First-principles data

According to r²SCAN+rVV10, LiTlZn2S4 (I-4, no. 82) has a magnetic moment of 0.00 μB/atom.

At the r2SCAN level, ZrNiSb (Pnma) shows a magnetic moment of 0.00 μB/atom.

At the r2SCAN level, HfB6 (Pm-3m, no. 221) shows a magnetic moment of 0.00 μB/atom.

According to PBE, BiNbO3Se (P21/m, no. 11) has a magnetic moment of 0.00 μB/atom.

At the PBE+U level, TlNiF6 (P-1) shows a magnetic moment of 0.12 μB/atom.

At the PBE level, Na3YF6 (P21/c, no. 14) shows a magnetic moment of 0.00 μB/atom.

At the r2SCAN level, FeInF6 (R-3, no. 148) shows a magnetic moment of 0.00 μB/atom.

At the r²SCAN+rVV10 level, Sr6Bi2AsN (Fm-3m, no. 225) shows a magnetic moment of 0.00 μB/atom.

According to PBE, Sc3CoNi2Sb3 (I-4m2, no. 119) has a magnetic moment of 0.00 μB/atom.

According to r2SCAN, YAsOSe2 (P2/c, no. 13) has a magnetic moment of 0.00 μB/atom.

Experimentally, AgVP2Se6 (C2) has a saturation moment per atom of 0.15 μB (isothermal magnetization). At the PBE level, AgVP2Se6 (C2, no. 5) shows a magnetic moment of 0.20 μB/atom.

At the r²SCAN+rVV10 level, K2RuF6 (C2/m, no. 12) shows a magnetic moment of 0.00 μB/atom.

At the r2SCAN level, NaLi2Cd3P3 (I-4m2, no. 119) shows a magnetic moment of 0.00 μB/atom.

At the r2SCAN level, Ba4Cu3TeO12 (R-3m, no. 166) shows a magnetic moment of 0.00 μB/atom.

According to r2SCAN, half-Heusler YPdBi (F-43m) has a magnetic moment of 0.00 μB/atom.

According to r²SCAN+U, NiPt3O6 (Cmmm, no. 65) has a magnetic moment of 0.00 μB/atom.